DFT results

When CsSbS2 (space group P21/c) is calculated with PBE0, the average volume per atom is 34 A^3/atom. When it is measured, the volume is 32.64 Å³/atom (diffraction).

When Sm4GaSbS9 (space group Aea2) is calculated with DFT (PBE), the average volume per atom is 23 A^3/atom. In the lab, Sm4GaSbS9 (Aea2) shows a volume of 22.52 Å³/atom (293 K, diffraction).

We ran DFT (LDA) on minium (red lead) and found that its average volume per atom is 18 A^3/atom. Experimentally, Pb3O4 (P42/mbc) has a volume of 18.20 Å³/atom (293 K, diffraction).

We ran PET-OMat (a learned potential that was trained on PBE), at its own relaxed structure and not DFT's on NaCl-type sodium hydride and found that its average volume per atom is 14 A^3/atom. Experiment gives it a volume of 14.53 Å³/atom (diffraction).

We ran rev-vdW-DF2 on IrGe (space group Pnma) and found that its average volume per atom is 16 A^3/atom. In the lab, it shows a volume of 15.37 Å³/atom (diffraction).

When rock-salt yttrium monosulfide (space group Fm-3m) is calculated with SCAN, the average volume per atom is 21 A^3/atom. When it is measured, the volume is 20.65 Å³/atom (diffraction).

We ran DFT (LDA) on alpha-strontium metatantalate and found that its average volume per atom is 13 A^3/atom. Measurements on it find a volume of 13.12 Å³/atom (diffraction).

When zinc-blende copper(I) fluoride is calculated with DFT (r2SCAN), the average volume per atom is 14 A^3/atom.

When AgBiP2S6 (space group P-1) is calculated with MS2 (remark: it relaxed far from the starting structure), the average volume per atom is 23 A^3/atom. As measured, it has a volume of 21.67 Å³/atom (293 K, diffraction).

When LaAu (space group Pnma) is calculated with AM05, the average volume per atom is 27 A^3/atom.

When cadmium thiogallate (CdGa2S4) is calculated with DFT (PBEsol), the average volume per atom is 22 A^3/atom. Experiment gives it a volume of 22.37 Å³/atom (diffraction).

We ran vdW-DF3-opt2 on cubic Laves phase LuFe2 and found that its average volume per atom is 15 A^3/atom.

We ran rev-vdW-DF2 on Na3VB6O13 (space group P212121) and found that its average volume per atom is 11 A^3/atom. Experimentally, it has a volume of 10.77 Å³/atom (273 K, diffraction).

When rock-salt RbH (space group Fm-3m) is calculated with r2SCAN0, the average volume per atom is 27 A^3/atom. In the lab, RbH (Fm-3m) shows a volume of 27.50 Å³/atom (diffraction).

We ran DFT (PBE) on C15 NdPt2 and found that its average volume per atom is 20 A^3/atom. Experimentally, it has a volume of 18.98 Å³/atom (diffraction).

When α-Zr (space group P63/mmc) is calculated with HSE06+D3, the average volume per atom is 22 A^3/atom. Experimentally, it has a volume of 23.28 Å³/atom (diffraction).

When cubic lithium sulfide is calculated with PET-OMat (a learned potential that was trained on PBE), at its own relaxed structure and not DFT's, the average volume per atom is 15 A^3/atom. In experiments on it, the volume is 15.62 Å³/atom (diffraction).

We ran AM05 on spinel cobalt chromite (space group Fd-3m) and found that its average volume per atom is 10 A^3/atom. Experimentally, CoCr2O4 (Fd-3m) has a volume of 10.34 Å³/atom (diffraction).

We ran DFT (r2SCAN) on α-iron tetraphosphide (space group P21/c) and found that its average volume per atom is 14 A^3/atom. In the lab, FeP4 (C2221) shows a volume of 14.13 Å³/atom (diffraction).

We ran DFT (PBEsol) on PtHg2 (space group P4/mmm) and found that its average volume per atom is 22 A^3/atom. In experiments on PtHg2 (P4/mmm), the volume is 21.33 Å³/atom (diffraction).

When mcconnellite (cuprous chromite) is calculated with r2SCAN0, the average volume per atom is 11 A^3/atom. As measured, CuCrO2 (R-3m) has a volume of 10.91 Å³/atom (diffraction).

When In (space group I4/mmm) is calculated with vdW-DF2, the average volume per atom is 33 A^3/atom. Experimentally, In (I4/mmm) has a volume of 25.49 Å³/atom (diffraction).

When MoI2 (space group Cmce) is calculated with MS2, the average volume per atom is 38 A^3/atom. Experiment gives it a volume of 34.64 Å³/atom (diffraction).

We ran MS2 on B2 iron monoaluminide and found that its average volume per atom is 12 A^3/atom. Experiment gives it a volume of 12.32 Å³/atom (diffraction).